First-principles data

According to DFT-PBEsol, 2H-zinc sulfide has a hole mass (harmonic mean over directions) of 0.427 m_e. Experimentally, ZnS (P63mc) has a hole mass of 0.49 m_e (in the basal plane, top).